DFT results

Within PET-MAD-S 1.6+D3(BJ) (machine-learned potential), AsIn<sub>2</sub>P (space group I-42d, no. 122) ((100)-plane biaxial strain: +0.8%) is found to have an E<sub>strained</sub> − E<sub>unstrained</sub> of 0.790 meV per atom and an average in-plane stress (tensile positive) of 0.580 GPa.
Nb<sub>3</sub>O<sub>8</sub>V (space group Cmmm, no. 65) (-3% axial strain in the [010] direction) was studied in GGA-PBEsol (remark: not the ground state; doubtful: the result may have an error that comes from the set-up or the analysis), where its largest local spin magnetic moment μ<sub>spin</sub> equals 1.439 μ_B.
Within MACE-MPA-0 (machine-learned potential), HfTiSiGe (space group Pmm2) (at 6 GPa) is found to have a volume per atom of 16.2 Å^3/atom.
HfMgSi (space group P6<sub>3</sub>/mmc, no. 194) was studied in PET-MAD-S 1.6 (machine-learned potential), where its volume per atom equals 17.5 Å^3/atom.
Within SCAN, CoOTeZn (space group P3m1, no. 156) is found to have a DOS within ~0.2 eV of E<sub>F</sub> of 0.389 states/eV per atom, a mean carrier speed at the Fermi energy of 4.332 10⁵ m/s, a spin polarization near E<sub>F</sub> of -63.33 % and a largest local spin magnetic moment μ<sub>spin</sub> of 2.356 μ_B.
CoNi<sub>3</sub>Si<sub>4</sub> (space group R3, no. 146) was studied in r²SCAN+rVV10, where its volume per atom equals 10.8 Å^3/atom.
cubic double perovskite Ba<sub>2</sub>NbO<sub>6</sub>Y was studied in PET-OMat-S (machine-learned potential), where its isotropic aggregate V<sub>P</sub> equals 6.325 km s⁻¹, its shear sound speed (polycrystalline) equals 3.612 km s⁻¹ and its Debye temperature from elastic wave velocities equals 478.2 K.
GaOSeTl (space group Pmm2, no. 25) was studied in MACE-MPA-0 (machine-learned potential) (remark: without LO-TO splitting), where its highest optical phonon frequency at Γ equals 490 cm⁻¹.
Within GW (G₀W₀@PBE), KNaAl2Te4 (space group I422) is found to have a calculated E<sub>g</sub> of 2.43 eV.
Within PBE0@PBE, Cd<sub>5</sub>Se<sub>3</sub>Te<sub>2</sub> (space group Imm2, no. 44) is found to have a calculated smallest direct gap of 1.603 eV. In the lab, CdSe0.6Te0.4 (hexagonal, P63mc) shows a band gap of 1.55 eV (film, optical absorption).
Within GW (G₀W₀@PBE), Ga<sub>4</sub>SSe<sub>3</sub> (space group P3m1, no. 156) is found to have a calculated smallest direct gap of 1.807 eV.
Ge<sub>2</sub>Sc<sub>2</sub>Se<sub>5</sub> (space group P-3m1, no. 164) was studied in DFT-LDA, where its orientationally averaged effective hole mass (harmonic average) equals 0.767 m_0.
FeMn<sub>6</sub>Pd (space group Pm-3, no. 200) was studied in r2SCAN meta-GGA (remark: not the ground state), where its spin polarization near E<sub>F</sub> equals -64.43 % and its largest local spin magnetic moment μ<sub>spin</sub> equals 3.752 μ_B.
Within r²SCAN+D3(BJ), NbS<sub>8</sub>W<sub>3</sub> (space group Imm2, no. 44) ((010)-plane biaxial strain: -3%) is found to have a volume per atom of 17.3 Å^3/atom.
C<sub>2</sub>SiZr (space group P6<sub>3</sub>mc, no. 186) was studied in PET-MAD-S 1.6 (machine-learned potential), where its incompressibility equals 158 GPa.
Within GGA-PBE, ScPb2TaO6 (space group Amm2) (+1.2% biaxial strain in the (010) plane) is found to have a calculated E<sub>g</sub> of 2.85 eV.
Within GGA-PBE, CdMgO<sub>4</sub>Pb<sub>2</sub> (space group Pm, no. 6) is found to have a volume per atom of 19.7 Å^3/atom.
GeO<sub>8</sub>Si<sub>2</sub>Sn (space group Imm2, no. 44) was studied in GGA-PBEsol, where its electron effective mass equals 0.30 m_0.
Within GGA-PBE, Al<sub>2</sub>Ru (space group Fm-3m, no. 225) is found to have a volume per atom of 16.9 Å^3/atom.
Within GGA-PBE, CTi (space group P-6m2, no. 187) is found to have a volumetric mass density of 4.599 g/cc, a mean nearest-neighbour (NN) spacing of 2.214 Å, a unit-cell edge length a of 3.042 Å, a c lattice constant of 2.698 Å and an average Ti-site bond length (6 nearest neighbors) of 2.214 Å. In the lab, CTi (cubic, Fm-3m) shows a density of 4.92 g/cm³ (theoretical).
Within optB88-vdW, L12 MgAg3 (space group Pm-3m) (+1.5% biaxial strain in the (001) plane) is found to have a min. optical phonon freq. at Γ (imag. as negative) of 96.59 cm⁻¹.
Within DFT-LDA, 2H-CuInO<sub>2</sub> ((0001)-plane biaxial strain: -3.6%, cell clamped out of plane) is found to have a min. optical phonon freq. at Γ (imag. as negative) of 24.80 cm⁻¹.
CrHgO<sub>3</sub> (space group P4/mbm, no. 127) was studied in PBE+U, where its total magnetic moment per atom equals 0.40 μB/atom.
Within WC, O<sub>2</sub>PtS<sub>2</sub>Sr<sub>2</sub> (space group Imm2, no. 44) (remark: doubtful) is found to have a DOS within ~0.2 eV of E<sub>F</sub> of 0.129 states/eV per atom.